First-principles data

In2Ga5P7 (R3m)
functional: PBEsol
average electron effective mass: 0.16 m_0

NaZnCdInS4 (P1), P1 order with 80% unlike pairs
functional: r2SCAN
average electron effective mass: 0.20 m_0

Ca2Nb2O7 (C2/m), +1% biaxial strain in the (001) plane
functional: PBEsol
remark: doubtful
average electron effective mass: 2.20 m_0

niobium pentaiodide (NbI5) (P-1), at a pressure of 2 GPa
functional: LDA
average electron effective mass: 1.22 m_0

Pb2AlNbO6 (Fm-3m), on the lattice of Ba2AlNbO6
functional: rSCAN
remark: doubtful
average electron effective mass: 0.68 m_0

RbAlBiH (R3m)
functional: MS2
average electron effective mass: 0.09 m_0

Cd2SO4 (P2/c)
functional: LDA+U
average electron effective mass: 0.36 m_0

cobalt pyrovanadate (Co2V2O7) (C2/c)
functional: HSE06
remark: doubtful
average electron effective mass: 2.46 m_0

SrTiO3 (I4/m), +2% biaxial strain in the (001) plane, other dimensions held
functional: PBEsol
remark: doubtful
average electron effective mass: 2.03 m_0
measured: SrTiO3 (Pm-3m): electron mass = 1.8 mₑ (roughly, a density-of-states mass, at light doping, below 9 K, from the electronic specific heat, on Nb-doped single crystals)

wurtzite cadmium selenide, strained +4.5% in shear between [11-20] and [0001]
functional: PBEsol+D3(BJ)
average electron effective mass: 0.07 m_0
measured: unstrained CdSe (wurtzite, P63mc): electron mass = 0.13 m_e (300 K)

Rb2PdH6 (Fm-3m), (001) plane strained biaxially by -0.5%
functional: MGGAC
remark: doubtful
average electron effective mass: 0.72 m_0

Mg5HgS4Te2 (P3m1)
functional: MS0
average electron effective mass: 0.24 m_0

CdPbF6 (R-3)
functional: rev-vdW-DF2
average electron effective mass: 0.35 m_0

Rb2CdSnTe4 (I-42m)
functional: r2SCAN
average electron effective mass: 0.36 m_0

Cs3MnO4 (I-42m), cell parameters taken from Cs3ReO4
functional: PBEsol
average electron effective mass: 1.40 m_0

LaYSi2O7 (C2/m), C2 ordered phase, 67% dissimilar pairs
functional: MGGAC
average electron effective mass: 0.65 m_0

ordered CdS0.8Te0.2 (I-4)
functional: PBEsol
average electron effective mass: 0.09 m_0

ZnAl2S2TeSe (P1)
functional: PBEsol+D3(BJ)
average electron effective mass: 0.23 m_0

Ti3Pt2NiSi3 (P3m1), -2% [11-20] uniaxial strain
functional: r2SCAN
remark: doubtful
average electron effective mass: 2.04 m_0

RbNa2ReO4 (I-4)
functional: HSE06
remark: doubtful
average electron effective mass: 2.83 m_0

NaScSn2O6 (R3)
functional: WC
average electron effective mass: 0.39 m_0

NdY2O4Cl (P4/mmm)
functional: BEEF-vdW
average electron effective mass: 0.57 m_0

ordered In0.2Sc0.8N (I4/m), (001) plane strained biaxially by -0.75%
functional: optB88-vdW
average electron effective mass: 0.53 m_0

α-tin monosulfide, (001) plane strained biaxially by -0.8%
functional: PBEsol
remark: doubtful: it relaxed to a cell whose proportions differ from the given one's by over 8%
average electron effective mass: 0.16 m_0
measured: unstrained SnS (Pnma): electron mass = 0.45 m_e (density-of-states, approximate)